When Al2CS (R-3m) is calculated with HSE06, the theoretical bandgap is 3.29 eV. We ran r2SCAN on ScTeS (C2/m) and found that its theoretical bandgap is 0.00 eV. When cristobalite-like germanium diselenide (I-42d) is calculated with HSE06, the theoretical bandgap is 2.37 eV. Measurements on GeSe2 (P21/c) find a band gap of 2.74 eV (at an unstated temperature). When Li4InGa3Te8 (P-4) is calculated with r2SCAN+rVV10, the theoretical bandgap is 2.05 eV. When CaHgTi2O6 (R3) is calculated with r2SCAN, the theoretical bandgap is 2.36 eV. We ran HSE06 on Cs16HgZn4P8 (R-3m) and found that its theoretical bandgap is 1.56 eV. We ran HSE06 on Ge3As2P (C2/m) and found that its theoretical bandgap is 0.85 eV. When Hf3Sb2O9 (C2) is calculated with r2SCAN, the theoretical bandgap is 2.51 eV. When Bi2MgO2F4 (Pbca) is calculated with HSE06, the theoretical bandgap is 4.44 eV. We ran HSE06 on WB2S4 (R-3m) and found that its theoretical bandgap is 1.88 eV. When Rb2Tl2PbO6 (C2/m) is calculated with r2SCAN, the theoretical bandgap is 1.35 eV. When Ag3Zn5Al3 (P3m1) is calculated with r2SCAN, the theoretical bandgap is 0.00 eV. We ran DD-r2SCANH with spin-orbit coupling on NaLiMo2O2Br2F8 (P-1) and found that its theoretical bandgap is 3.63 eV. We ran r2SCAN+rVV10 on Bi3SbS6 (Pc) and found that its theoretical bandgap is 1.45 eV. When Dy3ScAlS7 (P6_3) is calculated with r2SCAN+rVV10 (remark: 4f levels left out), the theoretical bandgap is 0.00 eV. When B22P3S4 (R-3m) is calculated with HSE06, the theoretical bandgap is 3.84 eV. When MgTiN2 (I-42d) is calculated with r2SCAN, the theoretical bandgap is 2.61 eV. When BONH2 (P1) is calculated with an optimally tuned hybrid, the theoretical bandgap is 7.19 eV. When CuAuAl2Te4 (I-42m) is calculated with HSE06, the theoretical bandgap is 1.27 eV. When half-Heusler HfPtGe (F-43m) is calculated with HSE06, the theoretical bandgap is 1.51 eV. We ran HSE06 on ThCr2Si2-type BaZn2P2 and found that its theoretical bandgap is 0.51 eV. When InAlF4 (Imma) is calculated with HSE06, the theoretical bandgap is 1.77 eV. We ran r2SCAN on CaMg3Cu20CdZn15 (R3m) and found that its theoretical bandgap is 0.00 eV. We ran HSE06 on BaIn2Te2 (R-3m) and found that its theoretical bandgap is 0.96 eV. We ran HSE06 on ZnSb2 (P4_12_12) and found that its theoretical bandgap is 1.35 eV. When Sr3Cu2O6 (Cmmm) is calculated with HSE06+D3, the theoretical bandgap is 1.79 eV. We ran r2SCAN on ThCr2Si2-type LaCo2Si2 and found that its theoretical bandgap is 0.00 eV. When ScOF (scandium oxyfluoride) (Pmn2_1) is calculated with HSE06, the theoretical bandgap is 6.28 eV. When SiP4SeCl2 (P2_1/c) is calculated with DD-r2SCANH with spin-orbit coupling, the theoretical bandgap is 1.85 eV. When BeSiS3 (C222) is calculated with r2SCAN+rVV10, the theoretical bandgap is 2.59 eV. When CaMnO3 (Pnma) is calculated with r2SCAN+U, the theoretical bandgap is 1.56 eV. Experiment gives it an optical gap of 1.55 eV (at room temperature, from the onset of optical conductivity). When DyLuO2S (P3m1) is calculated with HSE06 (remark: 4f levels left out), the theoretical bandgap is 4.18 eV.